At the DFT-r2SCAN level, ordered InSb₀.₅As₀.₅ in P4̄m2, no. 115 (uniaxial strain ∥ [001]: +3%) shows a volume of 32.1 Å³/atom.

At the DFT-PBEsol level, PdNiB₂ (palladium nickel boride) in Pmn2₁, no. 31 shows a volume of 9.1 Å³/atom.

At the PBE+D3(BJ) level, MoWS₂Se₂ in P6̄m2, no. 187 (at p = 4 GPa) shows a lattice constant a of 3.177 Å, a lattice constant c of 11.97 Å, a density of 7.964 g/cm³, a mean distance to the nearest neighbour of 2.456 Å, a shortest distance from Se to its first shell of neighbours of 2.512 Å and a longest distance from Se to its first shell of neighbours of 2.512 Å.

At the PET-OMAD-S (machine-learned potential) level, InAlO₃ (indium aluminum oxide) in P6₃/mmc, no. 194 (+1% equibiaxial strain in (101̄0)) shows a volume of 11.1 Å³/atom.

According to DFT-r2SCAN, wurtzite SiGe in P63mc (+3.6% biaxial strain in the (0001) plane) has a lattice constant a of 4.044 Å, a lattice constant c of 6.402 Å, a density of 3.689 g/cm³, a mean distance to the nearest neighbour of 2.425 Å, a shortest distance from Si to its first shell of neighbours of 2.425 Å and a longest distance from Si to its first shell of neighbours of 2.460 Å.

At the DFT-PBE level, intermetallic TiFeCoPt in P4mm, no. 99 shows a net magnetic moment of 0.84 μB/atom.

According to DFT-r2SCAN, ordered W₀.₃₇₅Mo₀.₆₂₅N in Cm, no. 8 (+1% equibiaxial strain in (001)) has a volume of 10.3 Å³/atom.

At the PET-OMat-S (machine-learned potential) level, RuSi₂ (ruthenium silicide) in Fm3̄m, no. 225 (cell parameters taken from NiSi₂) shows a shear modulus (Hill average) of 20.68 GPa, a Young's modulus (Hill average) of 60.55 GPa, an elastic constant C11 of 309.6 GPa, an elastic constant C12 of 266.7 GPa and an elastic constant C44 of 20.16 GPa.

According to PBE0@PBE, SnGeSi₂O₈ in Pm, no. 6 (ε = +2.4% along [001], all other strain components zero) has a calculated band gap of 4.74 eV.

At the DFT-PBE level, intermetallic TiWTa₂ in C2/m, no. 12 (ordered C2/m structure with 67% unlike-atom pairs) shows a volume of 17.3 Å³/atom.

At the DFT-HSE06 level, a sheet of Sb2Se2Te (-1.5% biaxial strain in its plane) shows a calculated band gap of 1.10 eV.

According to DFT-PBE, NiCu3Al6 in P3m1 has a formation energy of -0.29 eV/atom.

According to DFT-PBEsol, a two-dimensional structure of ordered GaTe₀.₅Se₀.₅ has a lowest optical phonon at the zone centre (negative if imaginary) of 47.90 cm⁻¹.

According to DFT (LDA), a two-dimensional structure of BiIn₂SbSe₃Te₃ has a calculated band gap of 0.47 eV.

According to DFT-PBE, Ge₁₁Sn in P3m1, no. 156 has an elastic constant C44 of 33.30 GPa.

At the PET-OMat-S (machine-learned potential) level, Na2Li2SeTe in P4mm shows a shear modulus (Hill average) of 16.76 GPa, a Young's modulus (Hill average) of 41.38 GPa, an elastic constant C11 of 55.18 GPa, an elastic constant C12 of 6.51 GPa, an elastic constant C13 of 16.13 GPa and an elastic constant C33 of 46.00 GPa.

At the DFT-r2SCAN level, HfSn₃O₈ (hafnium tin oxide) in Cmmm, no. 65 (at p = 1.5 GPa) shows a longest distance from Hf to its first shell of neighbours of 2.197 Å and a change in volume of -0.620 %.

At the MACE-MPA-0 (machine-learned potential) level, Sn2Pb4Se3Te3 in Cm shows a lowest optical phonon at the zone centre (negative if imaginary) of 33.86 cm⁻¹.

At the revTPSS level, TiSiGe in C2/m, no. 12 (+2.4% equibiaxial strain in (001)) shows a density of states within about 0.4 eV of the Fermi level of 0.347 states/eV per atom.

At the SevenNet-l3i5 (machine-learned potential) level, Li₄SnH₄ (lithium tin hydride) in I4/m, no. 87 (remark: doubtful: it relaxed to a cell whose proportions differ from the given one's by over 8%) shows a formation energy of -0.23 eV/atom.

According to MACE-MPA-0+D3(BJ) (machine-learned potential), ordered In₀.₅Ga₀.₅S in P6̄m2, no. 187 has an elastic constant C44 of 13.42 GPa.

According to DFT-PBE, zincblende indium(III) antimonide (uniaxial strain ∥ [111]: +1.2%) has a volume of 36.8 Å³/atom. Experiment gives unstrained InSb (F-43m) a volume of 33.98 Å³/atom (diffraction).

At the DFT-PBE level, Cd₃GaN (cadmium gallium nitride) in Pm3̄m, no. 221 shows a density of states within about 0.2 eV of the Fermi level of 0.614 states/eV per atom.

According to SevenNet-0+D3(BJ) (machine-learned potential), Hf₂ZrS₆ (hafnium zirconium sulfide) in R3̄, no. 148 (+2% (0001) biaxial strain, out-of-plane dimension fixed) has an energy relative to the unstrained cell of 8.991 meV/atom and a mean in-plane stress, positive in tension of 3.213 GPa.

According to PBE+D3(BJ), demicheleite-(Br) (bismuth sulfide bromide) in Pnma, no. 62 (-2% equibiaxial strain in (010)) (remark: doubtful) has a hole mass (harmonic mean over directions) of 0.865 m_e.

According to SevenNet-0 (machine-learned potential), intermetallic Cu₅In₃ in P6̄m2, no. 187 has a bulk modulus of 97 GPa.

At the DFT-PBE level, Y₂SiO₅ (YSO) in Cmcm, no. 63 shows a formation energy of -3.09 eV/atom. Experimentally, Y2SiO5 (C2/c) has a formation enthalpy of -2868 kJ/mol (high-temperature drop solution calorimetry).

According to DFT-PBEsol, PdAuGe₂ (palladium gold germanide) in Pmn2₁, no. 31 has a density of states within about 0.2 eV of the Fermi level of 0.387 states/eV per atom.

According to DFT-PBEsol, GaAlAs2 in P-4m2 has a lowest optical phonon at the zone centre (negative if imaginary) of 71.26 cm⁻¹.

At the DFT-PBE level, TaTi3Si2Ge2 in Pmmm shows a density of states within about 0.2 eV of the Fermi level of 0.621 states/eV per atom.

According to DFT-PBE, W2MoO9 in P-3m1 (+1% biaxial strain in the (0001) plane) (remark: doubtful) has a hole mass (harmonic mean over directions) of 1.746 m_e.

According to revPBE, trigonal barium disilicide in P3̄m1, no. 164 (remark: without LO-TO splitting) has a highest zone-center phonon frequency of 378 cm-1. As measured, BaSi2 (orthorhombic, Pnma) has a highest zone-centre phonon of 486 cm⁻¹ (film, Raman microscopy).